DFT results

Formula & Space group & System & Theory & Result & expt. \\
\hline
cubic AgI & F-43m & - & at 0 K, r2SCAN+rVV10 & maximum clamped Pockels coefficient r^S 4.87 pm/V; maximum n³r (clamped) 49.9 pm/V; constant-strain n³r normalised by the permittivity along the field for the most favourable direction 7.85 pm/V & - \\
tetragonal Mn2As & P4/nmm & - & r2SCAN & density ρ 6.52 g/cm^3; atomization energy per atom 3.47 eV/atom; density of states at the Fermi level 0.42 per eV per atom & - \\
tetragonal Cu2MnSi & I4/mmm & - & r2SCAN & volume 12.2 Å^3/atom & - \\
MgPtI6 & R-3 & - & HSE06 & theoretical band-gap energy 1.01 eV & - \\
hexagonal YPdSn & P-6m2 & - & r2SCAN & density ρ 7.80 g/cm^3; atomization energy per atom 4.77 eV/atom; density of states at the Fermi level 0.444 per eV per atom & - \\
hexagonal NaAs4O6Br & P6/mmm & - & r2SCAN & ion-clamped dielectric constant 3.75 & - \\
rhabdophane-type LaPO4 & - & - & r2SCAN & ΔHf -3.26 eV/atom & LaPO4 (P21/c): formation enthalpy -1994 kJ/mol (powder, 298 K, oxide melt solution calorimetry) \\
hexagonal Li5Pt3Sb3 & P6_3/mmc & - & r2SCAN & ΔHf -0.71 eV/atom & - \\
tetragonal Au2SiP2 & I-42d & - & r2SCAN & net magnetic moment μ 0.00 Bohr magnetons per atom & - \\
orthorhombic KPt3(CN)7 & Ama2 & - & r2SCAN & volume 18.9 Å^3/atom & - \\
rhombohedral Ca2CuFeO6 & R-3 & - & r2SCAN+U & density ρ 4.67 g/cm^3; formation energy with respect to competing phases 97 meV/atom & - \\
cubic LuGaTe2 & Fd-3m & - & a learned potential, at 300 K with vibrations, on a structure that the potential relaxed and DFT didn't & mean atomic volume at T = 300 K from a machine-learned force field with lattice vibrations 30.13 Å^3/atom & - \\
rhombohedral NaTaO3 & R3c & - & r2SCAN & hydrostatic piezoelectric charge coefficient 13.6 pC/N; minimum principal converse piezoelectric coefficient d with the field along the polar axis -5.7 pC/N; maximum shear piezoelectric coefficient 46.1 pC/N; maximum thickness-shear mode (TSM) coupling k² 15.8 % & - \\
rhombohedral CaBi2Te4 & R-3m & - & r2SCAN with spin-orbit coupling & signed inversion gap at the r2SCAN level (positive if normal, negative if inverted) -0.08 eV & - \\
LuAuGe & P63mc & - & r2SCAN & width of the hyperbolic energy window 0.00 eV; CIELAB chroma C*ab 5; L* value 79; a* value -1; b* -5; solar-weighted absorptance of a planar surface 49 % & - \\
cubic Zr2Nb6C7 & P4_332 & - & r2SCAN & volume 12.5 Å^3/atom & - \\
tetragonal LaCoGeSi2 & I4mm & - & r2SCAN & ΔHf -0.60 eV/atom & - \\
orthorhombic BaI2 & Pnma & - & r2SCAN+rVV10 & density ρ 5.19 g/cm^3; formation energy with respect to competing phases -304 meV/atom; atomization energy per atom 3.81 eV/atom & density 5.15 g/cm³ (printed as specific gravity), cohesive energy 236.3 kcal/mol \\
Li2WO4-I & - & - & r2SCAN & ΔHf -2.42 eV/atom & formation enthalpy -1603 kJ/mol \\
CuAu-ordered CuGaS2 & - & carriers: electrons & full matrix elements in PBEsol, on HSE06's bands & μe from full e–ph matrix elements 880 cm2/V·s & - \\
triclinic Na2Pd(CN)4 & P-1 & - & r2SCAN & net magnetic moment μ 0.00 Bohr magnetons per atom & - \\
rhombohedral CsSb(PO4)2 & R-3 & - & r2SCAN & volume 15.7 Å^3/atom & CsSb(PO4)2 (P-3): volume 15.50 Å³/atom (293 K, diffraction) \\
Nb5Mo2Re & P4/mmm & - & PBE & net magnetic moment μ 0.00 Bohr magnetons per atom & - \\
rhombohedral ScInS2 & R-3m & - & r2SCAN, of the electrons alone, at long wavelengths & birefringence magnitude 0.223; refraction index 3.130 & - \\
spinel Y2CdS4 & Fd-3m & - & r2SCAN & average electron effective mass 0.28 m_e & - \\
TlInSiF6 & P3m1 & - & r2SCAN+rVV10 & bulk elastic modulus 33 GPa & - \\
cubic YMgPdSn & F-43m & - & r2SCAN & ΔHf -0.64 eV/atom & - \\
ZrTaTc2 & Fm-3m & - & r2SCAN with the coupling to phonons & electronic specific heat coefficient γ calculated with r2SCAN 13.87 mJ/(mol K²) & - \\
orthorhombic LiAg3Te4 & Pnma & - & r2SCAN+rVV10 & net magnetic moment μ 0.00 Bohr magnetons per atom & - \\
orthorhombic TlZnMoO4(OH) & Pna2_1 & - & r2SCAN+rVV10 & net magnetic moment μ 0.00 Bohr magnetons per atom & - \\
trigonal BaTlBi & P3m1 & - & r2SCAN+rVV10 & density ρ 8.14 g/cm^3; formation energy with respect to competing phases -21 meV/atom; atomization energy per atom 3.13 eV/atom & - \\
CsCl-type AgF & - & - & r2SCAN & density ρ 7.99 g/cm^3; atomization energy per atom 3.02 eV/atom; density of states at the Fermi level 0.02 per eV per atom & AgF (Fm-3m): cohesive energy 136 kcal/mol (six-coordinate structure); AgF (rock salt (B1), Fm-3m): density 7.076 g/cm³ \\